DFT results

When Cu₂ZnSnS₃Se (space group Cc) (+1% biaxial strain in the (001) plane) is calculated with SG4, the mean atomic volume is 20 Å^3/atom. We ran r²SCAN-L on TaTi₅Fe₂ (space group P-4m2) and found that its DOS near EF (about ±0.2 eV) is 1.382 states/eV per atom. When TiZnSn (space group P6₃/mmc) is calculated with GGA-PBEsol, the DOS near EF (about ±0.2 eV) is 0.863 states/eV per atom, the spin polarization ratio near the Fermi energy is 25.13 % and the maximum site-projected spin moment is 0.595 μB. When Pb₂HfNbSe₆ (space group P4/mmm) is calculated with MACE-MPA-0 (machine-learned potential), the mean atomic volume is 27 Å^3/atom. When Ti₂ZnN MAX phase is calculated with HSE06, the DOS near EF (about ±0.2 eV) is 0.332 states/eV per atom, the G_VRH is 111.7 GPa, the Young's modulus (Voigt–Reuss–Hill average) is 270.2 GPa, the elastic modulus C11 is 341.0 GPa, the elastic modulus C12 is 88.93 GPa and the elastic modulus C13 is 64.70 GPa. We ran r²SCAN on UCo₄Sn (space group F-43m) (+1.5% uniaxial strain along [111]) and found that its lattice parameter a is 6.900 Å, its density ρ is 11.98 g/cm^3, its mean NN distance is 2.544 Å, its distance from cobalt to the closest atom in its first coordination shell is 2.386 Å, its longest Co–neighbour distance in the first coordination sphere is 2.496 Å and its average lateral strain is -0.493 %. We ran r²SCAN on NiGaF₅ (space group Immm) (on the lattice of ZnGaF5) (remark: doubtful) and found that its hole conductivity effective mass (directional harmonic mean) is 8.537 m_0. When Ti₉O₁₇ (space group P-1) (+1% biaxial strain in the (010) plane) is calculated with r²SCAN+D3(BJ)-ATM, the mean atomic volume is 11 Å^3/atom. As measured, unstrained Ti9O17 (P-1) has a volume of 10.45 Å³/atom (diffraction).